Calculated properties

With vdW-DF-cx, we obtain for HfV (Cmmm) (on the lattice of TaV) a magnetic moment per atom of 0.00 μB per atom. Calculations on Cr2NBr (P3m1) with GGA-PBE (remark: doubtful) yield a heat of formation of -0.20 eV atom⁻¹. Calculations on NiMn2NbO8 (C2/c) with PBE+U yield a magnetic moment per atom of 0.58 μB per atom. Calculations on a free-standing 2D crystal of PbO (+2% uniaxial strain along a shortest lattice vector) with GGA-PBE yield a VBM depth below vacuum of 4.53 eV. Calculations on hexagonal-diamond Ge (P63/mmc) (+3.6% biaxial strain in the (10-10) plane, other dimensions held) with r²SCAN (remark: without LO-TO splitting) yield a highest optical phonon frequency at Γ of 278 cm^-1. When unstrained Ge (4-layer polytype, P63/mmc) is measured, the highest zone-centre phonon is 299 cm⁻¹ (powder, Raman). Calculations on Th2Ag (I4/mcm) with r²SCAN yield a lowest ω_opt(Γ) (< 0 if imaginary) of 52.05 cm^-1. Calculations on Pb2BiNbO6 (Pmm2) with rVV10 yield a volume per atom of 17.4 Å^3/atom. Calculations on beta-quartz SiO2 (at 4 GPa) with r²SCAN yield a me* of 0.53 m₀. Experimentally, SiO2 (amorphous) has an electron mass of 0.5 m_e (film, tunnelling effective mass, thermally grown thin oxide, Fowler-Nordheim tunnelling). With MACE-MPA-0 (machine-learned potential), we obtain for ZrSn3S6Se2 (Cm) (remark: without LO-TO splitting) a highest optical phonon frequency at Γ of 306 cm^-1. Calculations on TiVO4 (I-4m2) (started as Imm2) with SevenNet-0 (machine-learned potential) (remark: without LO-TO splitting) yield a highest optical phonon frequency at Γ of 482 cm^-1. Calculations on MoSn2Se6 (C2/m) (on the lattice of MoSn2S6) with HSE yield a maximum site-projected spin moment of 1.659 μB. Calculations on Au2Si (P63/mmc) with optB88-vdW (remark: doubtful: it includes the strain energy of another functional's geometry) yield a heat of formation of 0.29 eV atom⁻¹.